First-principles data

tetragonal SiS$_{2}$ (I$\bar{4}$2d, #122), at 1.5 GPa; rSCAN; volume: 21 Å³ per atom [observed: SiS2 (I-42d) at ambient pressure: volume 21.34 Å³/atom (diffraction)]
delafossite AlCuO$_{2}$ (R$\bar{3}$m, #166), +2% uniaxial strain along [0001]; HSE06; lattice constant a: 2.841 Å; lattice constant c: 17.29 Å; density: 5.051 g/cm³; mean distance to the nearest neighbour: 1.903 Å; shortest distance from Cu to its first shell of neighbours: 1.900 Å; longest distance from Cu to its first shell of neighbours: 1.900 Å [observed: unstrained AlCuO2 (rhombohedral, R-3m): a = 2.864, c = 16.95 Å, density 5.104 g/cm³ (X-ray)]
Cu$_{2}$Co$_{2}$MoTa$_{3}$ (P4mm, #99); HSE06; computed band gap: 0.0 eV
Cr$_{2}$OTeI$_{2}$ (Pmmn, #59), at 1 GPa; rVV10; density of states within about 0.4 eV of the Fermi level: 0.862 states/eV per atom; spin polarisation near the Fermi level: 18.47 %